According to r2SCAN meta-GGA, CuO3Ti (space group #2) has a lattice parameter along the a axis of 4.895 Å, a b lattice parameter of 5.101 Å and a cell length c of 5.250 Å.
At the r2SCAN meta-GGA level, Nb(Ti) in F5OTi2 (space group #44) (substituted fraction x = 1/8) shows a lattice parameter along the a axis of 5.548 Å, a b lattice parameter of 7.653 Å, a cell length c of 5.564 Å, a ⟨d⟩ from the doped site to its 6 NNs of 1.967 Å and a relative change in mean atomic volume of 2.570 %.
According to r2SCAN+D3(BJ), S substituting for Te (site 2 of 3) in HfPt3Se5Te3 (space group P3m1) (1 in 9) has a lattice parameter along the a axis of 3.806 Å, a cell length c of 22.46 Å, a ⟨d⟩ from the doped site to its 3 NNs of 2.516 Å and a relative change in mean atomic volume of -0.250 %.
At the HSE06 hybrid DFT level, Rb2H2Te (space group C2/c) shows a lattice parameter along the a axis of 10.63 Å, a b lattice parameter of 6.026 Å, a cell length c of 10.51 Å, a D_calc of 3.170 g/cm3, an average nearest-neighbour interatomic distance of 2.435 Å and a lattice angle β of the conventional cell of 110.7 deg.
At the r2SCAN meta-GGA level, In(Sn) in CuScSe2SnTe (space group #63) (substituted fraction x = 1/6) shows a lattice parameter along the a axis of 3.941 Å, a b lattice parameter of 13.84 Å, a cell length c of 10.71 Å, a ⟨d⟩ from the doped site to its 8 NNs of 3.230 Å and a relative change in mean atomic volume of 1.131 %.
At the HSE06 hybrid DFT level, Cs3HO8Se2 phase III shows a lattice parameter along the a axis of 11.43 Å, a b lattice parameter of 6.353 Å and a cell length c of 8.838 Å. In experiments on Cs3HO8Se2 (C2/m), a = 10.903, b = 6.39, c = 8.452 Å (295 K, on the paper's own axes).
According to HSE06 hybrid DFT, Cd2S3Zn (space group #186) has a lattice parameter along the a axis of 4.042 Å, a cell length c of 19.98 Å, a D_calc of 4.538 g/cm3, an average nearest-neighbour interatomic distance of 2.445 Å and a closest atom–atom distance of 2.343 Å.
According to r2SCAN+D3(BJ), O5SeU (space group #11) has a lattice parameter along the a axis of 4.239 Å, a b lattice parameter of 9.319 Å, a cell length c of 5.352 Å, a D_calc of 6.254 g/cm3, an average nearest-neighbour interatomic distance of 1.738 Å and a lattice angle β of the conventional cell of 94.42 deg. In the lab, O5SeU (P21/m) shows a = 5.408, b = 9.278, c = 4.255 Å (diffraction, on the paper's own axes).
At the r2SCAN meta-GGA level, Al3As2CuSe2 (space group #115) shows a lattice parameter along the a axis of 3.973 Å and a cell length c of 11.27 Å.
According to HSE06 hybrid DFT, Ag2HgSiSe3Te (space group Cm) has a lattice parameter along the a axis of 8.505 Å, a b lattice parameter of 8.375 Å, a cell length c of 7.421 Å, a D_calc of 6.138 g/cm3, an average nearest-neighbour interatomic distance of 2.462 Å and a lattice angle β of the conventional cell of 124.1 deg.
According to r2SCAN meta-GGA, Pt2Ti3Zn (space group #51) has a lattice parameter along the a axis of 13.64 Å, a b lattice parameter of 2.817 Å and a cell length c of 4.794 Å.
According to DFT (PBEsol), Lu(Pd) in L12 Pd3V (substituted fraction x = 1/24) has a lattice parameter along the a axis of 3.867 Å, a ⟨d⟩ from the doped site to its 12 NNs of 2.805 Å and a relative change in mean atomic volume of 2.375 %.
According to rVV10, Mo substituting for Hf in HfTe5 (space group Cmcm) (1 in 6) has a lattice parameter along the a axis of 4.010 Å, a b lattice parameter of 14.67 Å, a cell length c of 13.92 Å, a ⟨d⟩ from the doped site to its 8 NNs of 2.900 Å and a relative change in mean atomic volume of -1.083 %.
At the r2SCAN meta-GGA level, Au(Sn) in fluorite-type PtSn2 (substituted fraction x = 1/16) shows a lattice parameter along the a axis of 6.453 Å, a ⟨d⟩ from the doped site to its 4 NNs of 2.892 Å and a relative change in mean atomic volume of -1.467 %.
According to r2SCAN meta-GGA, LaRh6Si4 (space group P-6m2) has a lattice parameter along the a axis of 7.007 Å and a cell length c of 3.817 Å. In experiments on it, a = 7.006, c = 3.805 Å (single crystal, single-crystal X-ray diffraction).
According to r2SCAN meta-GGA, In(Po) in PoSe3 (space group #229) (substituted fraction x = 1/16) (remark: doubtful: the cells may differ in a second way, such as a distortion that only some of them made, so their differences needn't come from the stated change) has a lattice parameter along the a axis of 5.930 Å, a ⟨d⟩ from the doped site to its 6 NNs of 2.796 Å and a relative change in mean atomic volume of 0.680 %.
According to HSE06 hybrid DFT, CdF4Rb2 (space group #139) has a lattice parameter along the a axis of 4.447 Å, a cell length c of 14.00 Å, a D_calc of 4.312 g/cm3, an average nearest-neighbour interatomic distance of 2.369 Å and a closest atom–atom distance of 2.217 Å. In experiments on it, a = 4.414, c = 13.98 Å (K2NiF4 type).
According to HSE06 hybrid DFT, AuRbS2Se (space group #15) has a lattice parameter along the a axis of 6.553 Å, a b lattice parameter of 13.07 Å, a cell length c of 7.592 Å, a D_calc of 4.450 g/cm3, an average nearest-neighbour interatomic distance of 2.465 Å and a lattice angle β of the conventional cell of 102.4 deg.
At the r2SCAN meta-GGA level, Te substituting for P (site 1 of 2) in SrP (space group P-62m) (1 in 18) shows a lattice parameter along the a axis of 8.113 Å, a cell length c of 6.116 Å, a d_avg (doped site to nearest atom) of 2.795 Å and a relative change in mean atomic volume of 1.972 %.
At the r2SCAN meta-GGA level, Si(Al) (next to 3 P and 1 Sb) in ordered In0.75Al0.25P0.5Sb0.5 (space group #1) (substituted fraction x = 1/4) shows a lattice parameter along the a axis of 4.357 Å, a b lattice parameter of 8.277 Å, a cell length c of 13.39 Å, a ⟨d⟩ from the doped site to its 4 NNs of 2.454 Å and a relative change in mean atomic volume of -0.112 %.
According to r2SCAN meta-GGA, Cr2ZnC (space group R-3m) has a lattice parameter along the a axis of 2.823 Å, a cell length c of 19.11 Å, a D_calc of 6.849 g/cm3, an average nearest-neighbour interatomic distance of 2.126 Å and a closest atom–atom distance of 1.939 Å.
At the r2SCAN meta-GGA level, Hg(Na) in AlK2NaP2 (space group #72) (doped with 25% mercury) shows a lattice parameter along the a axis of 6.666 Å, a b lattice parameter of 14.59 Å, a cell length c of 6.251 Å, a ⟨d⟩ from the doped site to its 12 NNs of 3.169 Å and a relative change in mean atomic volume of 0.618 %.
According to r2SCAN meta-GGA, ordered Mg0.5Hg0.5S (space group #8) has a lattice parameter along the a axis of 13.60 Å, a b lattice parameter of 4.114 Å, a cell length c of 7.047 Å, a D_calc of 4.950 g/cm3, an average nearest-neighbour interatomic distance of 2.475 Å and a lattice angle β of the conventional cell of 100.3 deg.
According to rVV10, Cu(Zr) in CdI2-type Te2Zr (substituted fraction x = 1/9) has a lattice parameter along the a axis of 4.008 Å, a cell length c of 6.657 Å, a ⟨d⟩ from the doped site to its 6 NNs of 2.915 Å and a relative change in mean atomic volume of -1.153 %.
According to DFT (PBEsol), CoCu2 (space group #139) has a lattice parameter along the a axis of 2.452 Å and a cell length c of 11.02 Å.
According to r2SCAN meta-GGA, Al2Ti3W3 (space group #155) has a lattice parameter along the a axis of 7.129 Å, a cell length c of 8.593 Å, a D_calc of 9.868 g/cm3, an average nearest-neighbour interatomic distance of 2.568 Å and a closest atom–atom distance of 2.510 Å.
At the r2SCAN+D3(BJ) level, As(Mo) in rhombohedral MoS2 (substituted fraction x = 1/16) shows a lattice parameter along the a axis of 3.205 Å, a cell length c of 18.18 Å, a ⟨d⟩ from the doped site to its 6 NNs of 2.448 Å and a relative change in mean atomic volume of 0.704 %.
According to r2SCAN meta-GGA, Zn(Al) in AlFeO6Sr2 (space group #123) (substituted fraction x = 1/4) has a lattice parameter along the a axis of 3.814 Å, a cell length c of 7.677 Å, a ⟨d⟩ from the doped site to its 6 NNs of 2.031 Å and a relative change in mean atomic volume of 1.958 %.
At the r2SCAN meta-GGA level, Sn substituting for As (next to 1 Al, 1 Ga and 2 In) in InGaAlAs3 (space group C2) (1 in 18) shows a lattice parameter along the a axis of 5.814 Å, a b lattice parameter of 17.59 Å, a cell length c of 5.847 Å, a ⟨d⟩ from the doped site to its 4 NNs of 2.671 Å and a relative change in mean atomic volume of 1.421 %.
At the DFT (PBEsol) level, GaInRu (space group #63) shows a lattice parameter along the a axis of 4.569 Å, a b lattice parameter of 9.054 Å, a cell length c of 4.689 Å, a D_calc of 9.781 g/cm3, an average nearest-neighbour interatomic distance of 2.661 Å and an average bond length from Ru to its 14 closest atoms of 2.930 Å.
According to r2SCAN meta-GGA, RuZr5 (space group #123) has a lattice parameter along the a axis of 3.262 Å and a cell length c of 11.98 Å.
At the r2SCAN meta-GGA level, As substituting for Te in MgCu2GeTe4 (space group I-42m) (5% As) shows a lattice parameter along the a axis of 6.139 Å, a cell length c of 11.91 Å, a ⟨d⟩ from the doped site to its 4 NNs of 2.425 Å and a relative change in mean atomic volume of -1.379 %.